Calculated properties

compound & symmetry & case & observed & method & remark & result \\
\hline
PtCuSn2 & P-3m1 & - & - & GGA-PBEsol & - & average volume per atom 19 Å^3/atom \\
51R-SiC & R3m & ε_[0001] = +0.75%, uniaxial & unstrained SiC (51R, R3m): a = 3.073, c = 128.17 Å, density 3.218 g/cm³ (300 K) & r²SCAN & - & unit-cell parameter a 3.077 Å; unit-cell parameter c 129.4 Å; calculated density 3.202 g/cm³; average nearest-neighbor distance 1.887 Å; minimum distance from C to its nearest neighbors 1.886 Å; longest center-to-vertex distance in the C coordination polyhedron 1.905 Å \\
ordered NiSi$_{0.25}$Ge$_{0.75}$ & Pm & (010)-plane biaxial strain: -1.5% & - & SevenNet-l3i5 (machine-learned potential) & - & average volume per atom 13 Å^3/atom \\
Ni$_5$Au$_3$ & I4/mmm & (110)-plane biaxial strain: -2% & - & GGA-PBE & - & density of states N(E) averaged over approximately E$_F$ ± 0.2 eV 1.469 states/eV per atom; spin polarization around the Fermi energy -72.42 %; largest atomic spin magnetic moment 0.575 μ_B; elastic strain energy 6.905 meV/atom; average in-plane stress (σ$_{xx}$ + σ$_{yy}$)/2 (tensile > 0) -4.302 GPa \\
Ga7Te10 & R32 & -2.4% uniaxial strain along [1-100] & - & HSE06@PBE & - & computed direct band gap 1.589 eV \\
Zr$_4$S$_2$Se$_3$Te$_3$ & P3m1 & - & - & r²SCAN+rVV10 & without LO-TO splitting & highest phonon wavenumber at q = 0 (without LO–TO splitting) 315 1/cm \\
Pb$_3$S$_2$Se & P$\bar{3}$m1 & - & - & r²SCAN & doubtful: it includes the strain energy of another functional's geometry & formation energy -0.7 eV/atom \\
ordered Hf$_{0.5}$Zr$_{0.5}$ & Pm$\bar{3}$m & pressure: 3 GPa & - & TPSS & doubtful: it includes the strain energy of another functional's geometry & ΔH relative to P$\bar{6}$m2 127.3 meV/atom \\
In$_3$Sb$_2$As & C222 & - & - & r²SCAN+D4 & doubtful: it includes the strain energy of another functional's geometry & relative energy E$_{rel}$ (reference: I$\bar{4}$m2 ordering) -1.708 meV/atom \\
TiNbCN & R3m & - & - & GGA-PBEsol & - & calculated density 6.782 g/cm³; average nearest-neighbor distance 2.146 Å; unit-cell parameter a 3.060 Å; unit-cell parameter c 15.11 Å; ⟨d⟩ from the Ti site to its 6 NNs 2.144 Å \\
YNbPtZn & Pm & - & - & GGA-PBE & - & unit-cell parameter a 3.413 Å; unit-cell parameter b 4.457 Å; unit-cell parameter c 5.247 Å; calculated density 9.394 g/cm³; average nearest-neighbor distance 2.699 Å; lattice angle β of the conventional cell 101.6 degrees \\
Ga$_2$AlN$_3$ & P3m1 & (0001)-plane biaxial strain: -1% & Ga2AlN3 (alloy, P63mc): band gap 4.09 eV (film, photoluminescence peak) & GGA-PBEsol & - & computed band gap 2.4 eV \\
NbCo2 & Fd-3m & - & - & WC & - & density of states N(E) averaged over approximately E$_F$ ± 0.2 eV 1.549 states/eV per atom \\
YInN$_2$ & P4/nmm & using the ScInN$_2$ cell parameters & - & PET-OMAD-S (machine-learned potential) & - & elastic tensor component C$_{44}$ 119.7 GPa; VRH Poisson's ratio 0.279; longitudinal wave velocity of the polycrystalline aggregate 7.578 km/s; v$_t$ (polycrystal) 4.193 km/s; Debye characteristic temperature from elastic data 609.7 K \\
HfFe$_6$Ga$_6$ & Immm & - & - & WC & - & net magnetic moment μ 0.8 Bohr magnetons per atom \\
TaWMoRu & F$\bar{4}$3m & +3% (001) biaxial strain, out-of-plane dimension fixed & - & AM05 & - & density of states N(E) averaged over approximately E$_F$ ± 0.2 eV 0.815 states/eV per atom; average band velocity magnitude at E$_F$ 3.656 10⁵ m/s; elastic strain energy 52.94 meV/atom; average in-plane stress (σ$_{xx}$ + σ$_{yy}$)/2 (tensile > 0) 17.36 GPa \\